crystal, space group, system, functional, remark, result, measured
GaN, -, (0001) in-plane biaxial strain of +0.75%, GGA-PBEsol, -, computed bandgap energy 1.8 eV, "unstrained GaN (wurtzite, P63mc): band gap = 3.44 eV (300 K)"
Cu3Au-type ZnPt3, -, -, r2SCAN+rVV10, -, volume 15 Å³/atom, volume = 14.75 Å³/atom (diffraction)
chalcopyrite SnCdP2, -, in the CdSnAs2 lattice, DFT-LDA, doubtful, Hill shear modulus 30.05 GPa; E_Hill 71.59 GPa; second-order elastic constant C11 67.39 GPa; second-order elastic constant C12 23.27 GPa; second-order elastic constant C13 24.78 GPa; second-order elastic constant C33 67.48 GPa, -
NiAl5Ta2Ti2, P4mm, -, PET-OMat-S (machine-learned potential), -, wavenumber of the lowest-lying optical phonon at the Brillouin zone centre (negative if imaginary) 55.40 cm⁻¹, -
ordered Ba0.5Sr0.5NbO3, P4/mmm, -, r²SCAN, -, formation energy per atom -3.2 eV/atom, -
NbZr2TiO8, P-4m2, -, GGA-PBE, -, max. atomic spin moment ms 0.394 μB, -
CuAu-ordered In0.5Ga0.5Sb, -, -0.8% uniaxial deformation along [100], GGA-PBEsol, -, volume 31 Å³/atom, -
Sc7InN8, Cmmm, -, r²SCAN, -, volume 12 Å³/atom, -